Computed values

According to PBEsol, YAgTe2 (No. 113) has a cell parameter a of 6.923 Å, a lattice constant c of 4.702 Å, a ρ of 6.660 g/cm³, a ⟨d_NN⟩ of 2.887 Å and a shortest interatomic distance d_min of 2.861 Å. When it is measured, a = 7.126 Å and the density is 6.45 g/cm³ (tetragonal, AgGdTe2 type, X-ray).